Computed values

- hexagonal manganese telluride (P63/mmc): PBE mean Fermi velocity 3.229 10⁵ m/s, largest spin moment on one atom 3.709 μB [observed: ordered moment 4.62 μB (for Mn, at 2 K, by neutron diffraction, on a single crystal)]
- orthorhombic Sr4MnVO8 (Cmmm): PBE+U magnetic moment 0.00 μB/atom
- galena (lead sulfide) (Fm-3m), +1.2% strain applied along the [001] axis: PET-OMat-S (machine-learned potential) (remark: without LO-TO splitting) highest zone-center phonon 42 cm-1 [observed: unstrained PbS (Fm-3m): highest zone-centre phonon 65 cm⁻¹ (at 300 K)]
- marcasite-type OsP2 (Pnnm), -0.8% uniaxial strain along [010]: PBE longest distance from Os to its first shell of neighbours 2.396 Å, mean transverse strain 0.148 %
- K2NiF4-type Sr2ZrO4, uniaxial [110] strain of +1%, laterally clamped: r²SCAN theoretical band gap 3.71 eV
- orthorhombic CdSnSbCl (Amm2): TPSS (remark: doubtful: it includes the strain energy of another functional's geometry) formation energy -0.25 eV/atom
- orthorhombic GeSnSe4 (Imma), keeping the TiSnSe4 lattice: PBEsol density of states within about 0.4 eV of the Fermi level 0.330 states/eV per atom
- SnSi2Ge3 (I-4m2): PBE (remark: doubtful: it includes the strain energy of another functional's geometry) formation energy 0.08 eV/atom